First-principles data

ScGaAl2N4 (space group Pmm2), +1.5% biaxial strain in the (001) plane by vdW-DF2 → atomic volume 12.5 Å^3/atom
SnGe2C (space group R3m), -2% isotropic strain within the (0001) plane by PET-OMAD-S (machine-learned potential) → atomic volume 18.5 Å^3/atom
KAgZnS2 (space group P2/c) by SevenNet-l3i5 (machine-learned potential) → atomic volume 25.3 Å^3/atom
MgHfO3 (space group R3c) by SevenNet-l3i5 (machine-learned potential) → atomic volume 11.6 Å^3/atom
Ba2PtO4 (space group Pbam) by r2SCAN meta-GGA → atomic volume 16.2 Å^3/atom
ScPdAu (space group I4mm) by r2SCAN meta-GGA → atomic volume 17.6 Å^3/atom
ScNiRhSi2 (space group I-4m2) by r2SCAN meta-GGA → atomic volume 14.5 Å^3/atom
rutile IrO2, uniaxial strain ∥ [100]: +2% by revTPSS → atomic volume 10.8 Å^3/atom; vs measured: unstrained IrO2 (P42/mnm): volume 10.68 Å³/atom (diffraction)
InAl3P2As2 (space group R3m) by DFT (PBEsol) → atomic volume 22.8 Å^3/atom
Ta3Ru (space group P4/mmm) by r²SCAN+rVV10 → atomic volume 16.7 Å^3/atom
Nb2CSb (space group R-3m) by MS1 → atomic volume 15.9 Å^3/atom
HfV2C2 (space group Immm) by r²SCAN+D3(BJ) → atomic volume 11.9 Å^3/atom